{"formula": "GeSe1−xTex (x = 0.125)", "sg": "No. 62", "case": "random substitutional alloy", "xc": "DFT-HSE06", "computed band gap [eV]": 1.2}
{"formula": "CuxAg1−xAlSe2 (x = 0.875)", "sg": "No. 122", "case": "random substitutional alloy", "xc": "DFT-HSE06", "computed band gap [eV]": 2.2}
{"formula": "NiMnxRh1−xF6 (x = 0.25)", "sg": "No. 148", "case": "random substitutional alloy", "xc": "DFT-HSE06", "computed band gap [eV]": 2.1}
{"formula": "GaxAl1−xAs (x = 0.364)", "sg": "No. 216", "case": "random substitutional alloy", "xc": "DFT-HSE06", "computed band gap [eV]": 2.1}
{"formula": "double perovskite CaO6Sr2Te", "xc": "DFT-r2SCAN", "computed band gap [eV]": 4.3, "observed": "band gap 3.75 eV (monoclinic double perovskite, ceramic, UV-vis diffuse reflectance)"}
{"formula": "Cu2CdSnSeS3", "sg": "No. 121", "case": "random substitutional alloy", "xc": "DFT-HSE06", "computed band gap [eV]": 1.0}
{"formula": "MoxW1−xO3 (x = 0.75)", "sg": "No. 14", "case": "random substitutional alloy", "xc": "DFT-HSE06", "computed band gap [eV]": 2.8}
{"formula": "ScNb0.5Ta0.5O4", "sg": "P2/c", "case": "random alloy", "xc": "DFT-HSE06", "computed band gap [eV]": 5.3}
{"formula": "Br2PuS2", "sg": "No. 12", "xc": "r2SCAN+rVV10", "computed band gap [eV]": 0.7}
{"formula": "Ni3O16P4Sn", "sg": "No. 6", "xc": "r2SCAN+U", "computed band gap [eV]": 0.0}
{"formula": "GaSe1−xSx (x = 0.375)", "sg": "No. 194", "case": "random substitutional alloy", "xc": "DFT-HSE06", "computed band gap [eV]": 2.1}
{"formula": "HfxZr1−xS2 (x = 0.743)", "sg": "No. 164", "case": "random substitutional alloy", "xc": "DFT-HSE06", "computed band gap [eV]": 1.8}
{"formula": "RuSi1−xGex (x = 0.25)", "sg": "No. 198", "case": "random substitutional alloy", "xc": "DFT-HSE06", "computed band gap [eV]": 0.7}
{"formula": "Al6Fe", "sg": "No. 63", "xc": "DFT-r2SCAN", "computed band gap [eV]": 0.0}
{"formula": "BxRu1−xAs (x = 0.933)", "sg": "No. 216", "case": "random substitutional alloy", "xc": "DFT-HSE06", "computed band gap [eV]": 0.8}
{"formula": "Te(O1−xSx)2 (x = 0.25)", "sg": "No. 92", "case": "random substitutional alloy", "xc": "DFT-HSE06", "remark": "The cell didn't keep the structure that is given, since its atoms moved up to 1.8 Å from their sites, so its values are those of a distorted form", "computed band gap [eV]": 2.7}